Simulation summary

When Bi12RuO20 (R3) is calculated with r²SCAN, the magnetic moment per atom is 0.0 μB per atom.
We ran r2SCAN+rVV10 on Sc6AsSe5 (C2/m, monoclinic) and found that its computed VBM–CBM gap is 0.0 eV.
When RbZn2GaS4 (C2/c) is calculated with r²SCAN, the mean atomic volume is 23 Å^3/atom.
When Ba3CsI6 (P2_1/m, monoclinic) is calculated with r2SCAN+rVV10, the heat of formation is -1.9 eV/atom.
When strontium magnesium molybdenum oxide (Fm-3m, cubic) is calculated with r²SCAN, the magnetic moment per atom is 0.0 μB per atom.
We ran r2SCAN+U on VInI3 (Cmcm, orthorhombic) and found that its lightest principal electron mass is 3.39 m_0, its largest principal value of the conduction-band effective mass tensor is 10.18 m_0, its energy separation to the next conduction band at the CBM is 0.00 eV, its closest approach in energy of the next band to the lowest conduction band in the vicinity of the CBM is 0.00 eV, its absolute CBM offset between spin channels is 0.00 eV and its m_h* along the lightest direction is 2.43 m_0.
We ran r²SCAN on Zn8PtTe7 (F-43m) and found that its crystallographic density D_x is 6.04 g/cm3, its formation energy ΔE_cp relative to the most competing phases is 144 meV atom⁻¹ and its energy of cohesion is 2.52 eV/atom.
When the (151) BiSrNa3O5 surface (C2/m, monoclinic) (against: water) is calculated with band alignment in G0W0 (on r2SCAN's bands), the E_vac − E_VBM at the G0W0 level is 6.30 eV, the G0W0 electron affinity is 2.75 eV, the height of the G0W0 conduction band minimum above the proton reduction level at pH 7 is 1.28 eV, the G0W0 driving force for oxygen evolution at pH 7 is 1.04 eV and the limiting overpotential available for splitting neutral water at the most stable facet from one-shot GW is 1.04 eV.
When Mn3V2O8 (P4332) is calculated with HSE06, the mean atomic volume is 12 Å^3/atom. Measurements on Mn3V2O8 (Cmce) find a volume of 11.96 Å³/atom (153 K, diffraction).
We ran r²SCAN on the (201) alpha-strontium metatantalate surface (against: InP) and found that its ionization potential (semilocal DFT) is 6.48 eV and its electron affinity χ from a semilocal functional is 2.65 eV.
When BaCu2SnS4 (P3121) is calculated with r²SCAN, the bulk modulus is 59 GPa.
We ran r²SCAN on the (001) surface of BaPbO2 (C2/c) and found that its ionization energy is 3.2 eV.